Computed values

| Compound | Space group | System | Method | Calculated minimum direct energy gap [eV] | experiment |
|---|---|---|---|---|---|
| As₃Ga₂In₃Sb₂ | Imm2 | (100) facet, film thickness 4.3 Å | HISS | 1.474 | - |
| Au₂KTe₂Tl | P3̄m1 | (112̄0) facet, film thickness 7.0 Å | hybrid DFT (HSE06) | 1.635 | - |
| vacancy-ordered double perovskite Br₆Cs₂Hf | - | (111) facet, film thickness 18.7 Å | DFT (r2SCAN) | 3.759 | - |
| Ga₅N₂P₃ | Imm2 | - | hybrid DFT (HSE06) | 0.909 | - |
| BaSbO2Cl | Cmcm | (100) surface, 11.6 Å film | hybrid DFT (HSE06) | 2.829 | - |
| SrSn2Se3 | - | (010) film, about 11 Å thick (on the ordered crystal's own axes), with Te for the outermost Se | HSE12 | 1.439 | - |
| Ag₅BrF₄ | I4/m | (100) facet, film thickness 3.9 Å | hybrid DFT (HSE06) | 2.835 | - |
| LaO2 | C2/m | (010) surface, 8.2 Å film | hybrid DFT (HSE06) | 3.769 | - |
| BaOSZn | Pca2₁ | (100) facet, film thickness 15.6 Å | r2SCAN+D4 | 2.375 | - |
| Cd₂SSe₂Zn | Cmc2₁ | (110) facet, film thickness 18.6 Å | DFT-PBEsol | 0.832 | - |
| AsF₆K | R3̄m | (112̄0) facet, film thickness 11.2 Å | hybrid DFT (HSE06) | 8.158 | - |
| AgF₂H | R3̄m | (112̄0) facet, film thickness 5.5 Å | HSE06@PBE | 4.074 | - |
| WMoS3Se | C2/m | sheet, 2 layers | rVV10 | 1.411 | - |
| Ag₂HgI₄ | I4̄2m | (101) facet, film thickness 11.3 Å | DFT (r2SCAN) | 1.946 | Ag2HgI4 (I-4): band gap = 2.45 eV (nanostructure, diffuse reflectance) |
| LuPo₂Tl | R3̄m | - | WC | 0.587 | - |
| Bi₂K₃Na₃ | P3m1 | (112̄0) facet, film thickness 5.6 Å | HSEsol | 0.686 | - |